NH<sub>6</sub>PO<sub>4</sub> (No. 122) | r²SCAN | volume 8.6 Å³ per atom [experiment: NH6PO4 (P212121): volume 8.85 Å³/atom (diffraction)]
chalcopyrite ZnSiAs2 (I-42d) | AFQMC on cohesion (with the RPA's size correction) | cohesive energy by AFQMC 3.27 eV per atom | share of the cohesive energy that comes from correlation 51 %
V<sub>3</sub>N<sub>2</sub>(01-12) surface (No. 167) | r²SCAN | surface energy 2.30 J/m²
FeIr5 (Cmmm) | r2SCAN+DMFT at 600 K with a fixed double counting | magnetic ions' share of the states at the poorer edge of the gap by DMFT, taken as 0 if there is no gap or a wide band sets it 0.00 %
NaBaTeF (No. 129) | AFQMC on cohesion (against r2SCAN+rVV10) | correction by AFQMC to the cohesive energy -0.18 eV per atom
MnIr2Al4 (R-3m) | r²SCAN | energy of formation -0.85 eV per atom
Fe<sub>5</sub>Si<sub>2</sub>B (No. 140) | r²SCAN | volume 10.5 Å³ per atom
ScV<sub>2</sub>O<sub>6</sub> (No. 8) | r2SCAN+U (remark: the magnetic order is undecided) | largest atomic moment 0.69 μB | magnetisation 0.10 T | lead of parallel spins over the best other order 0.0 meV per magnetic atom